Calculated properties

When Y2C3N6 (R-3c) (+1.2% biaxial strain in the (0001) plane) is calculated with MS-PBEl, the computed direct gap E$_g$,dir is 4.501 eV.

When AlGaTe$_2$ (P-6m2) is calculated with B1WC, the computed direct gap E$_g$,dir is 1.775 eV.

We ran GLLB-SC on double perovskite WCa$_3$O$_6$ (pressure: 4.5 GPa) and found that its computed direct gap E$_g$,dir is 5.819 eV.

When BiAgBa (P6$_3$/mmc) is calculated with PBE0 (remark: doubtful: the k-points may have missed a band edge, or a crossing of bands), the computed direct gap E$_g$,dir is 0.493 eV.

When Cu$_2$BeGeSe$_4$ (I-4) is calculated with ωB97X, the computed direct gap E$_g$,dir is 5.945 eV.

When Pb$_4$STe$_3$ (P4/mmm) is calculated with DFT-r2SCAN, the computed direct gap E$_g$,dir is 0.469 eV.

When PtSe$_2$O$_8$ (C2/m) is calculated with LAK, the computed direct gap E$_g$,dir is 2.682 eV.

When Al$_2$MgGeO$_6$ (P-3m1) (-2.4% (0001) biaxial strain) is calculated with HSE06+D3, the computed direct gap E$_g$,dir is 2.334 eV, the strain energy E$_s$ is 18.14 meV/atom and the mean biaxial stress (tension positive) is -11.63 GPa.

When TaTlF$_6$ (R-3m) is calculated with r²SCAN+rVV10, the computed direct gap E$_g$,dir is 6.487 eV.

When InGeTe3 (P-31m) is calculated with evGW0@r²SCAN, the computed direct gap E$_g$,dir is 1.250 eV.

When Cs3LiPd2H4 (Amm2) is calculated with DFT-HSE06, the computed direct gap E$_g$,dir is 1.253 eV.

We ran DFT-HSE06 on Cs2KAg3O6 (C2/m) and found that its computed direct gap E$_g$,dir is 2.364 eV.

We ran DSH on MgAl2O4 spinel (Fd-3m) (+1.5% uniaxial strain along [111], other dimensions held) and found that its computed direct gap E$_g$,dir is 8.821 eV and its median optical transition energy is 16.68 eV.

Measurements on LaOBr (P4/nmm) find a band gap of 5.35 eV (powder, diffuse reflectance). We ran rev-vdW-DF2 on LaOBr (P4/nmm) and found that its computed direct gap E$_g$,dir is 3.645 eV.

When SrBaGeS$_4$ (P2$_1$/m) is calculated with B1WC, the computed direct gap E$_g$,dir is 3.699 eV.

We ran DFT-HSE06 on Cu2ZnSiO4 (C2/m) and found that its computed direct gap E$_g$,dir is 3.123 eV.

We ran PBEsol0 on MgAu2GeSe4 (I-42m) and found that its computed direct gap E$_g$,dir is 0.637 eV.

We ran HSE06+D3(BJ) on C4H5N3O5 (P-1) (at 1 GPa) and found that its computed direct gap E$_g$,dir is 3.644 eV.

We ran DFT-HSE06 on sillenite ZrBi$_{12}$O$_{20}$ and found that its computed direct gap E$_g$,dir is 3.937 eV.

We ran DFT (LDA) on SnLa$_2$Cl$_2$ (R-3m) and found that its computed direct gap E$_g$,dir is 0.390 eV.

When SOI$_2$ (P2$_1$/m) (constrained to the SOBr$_2$ lattice) is calculated with HSE06+D3(BJ), the computed direct gap E$_g$,dir is 1.682 eV.

We ran DFT-HSE06 on InAl3AsSb3 (Pmm2) and found that its computed direct gap E$_g$,dir is 1.210 eV.

When KBrCl$_6$ (C2/m) ([100]–[010] shear strain: +4.5%) is calculated with optB86b-vdW, the computed direct gap E$_g$,dir is 1.963 eV.

When C$_6$H$_7$FO$_3$ (P1) is calculated with DD-r²SCANH, the computed direct gap E$_g$,dir is 9.487 eV.

When SnBa$_2$Te$_3$ (C2/c) (+0.75% (001) biaxial strain) is calculated with DFT-HSE06, the computed direct gap E$_g$,dir is 2.344 eV, the strain energy E$_s$ is 0.725 meV/atom and the mean biaxial stress (tension positive) is 0.418 GPa.

We ran rSCAN on BiSr$_2$SbO$_6$ (R-3) and found that its computed direct gap E$_g$,dir is 3.359 eV.

When ZnCdS$_2$ (P-4m2) is calculated with GW (G₀W₀@PBE), the computed direct gap E$_g$,dir is 2.369 eV.

We ran GW (G₀W₀@r²SCAN) on a 2D sheet of MgCl$_2$ (remark: doubtful) and found that its computed direct gap E$_g$,dir is 10.05 eV.

Experiment gives ZrSe2 (P-3m1) a smallest direct gap of 1.61 eV. When ZrSe$_2$ (R3m) is calculated with HISS, the computed direct gap E$_g$,dir is 1.854 eV.

We ran HSE06+D3(BJ) on WMoNb$_2$S$_6$Se$_2$ (P1) (remark: doubtful) and found that its computed direct gap E$_g$,dir is 0.456 eV.

We ran DFT-HSE06 on Au$_2$GeO$_3$ (Cc) and found that its computed direct gap E$_g$,dir is 1.710 eV.

When Cs$_2$HI (P4/mbm) is calculated with AM05, the computed direct gap E$_g$,dir is 3.006 eV.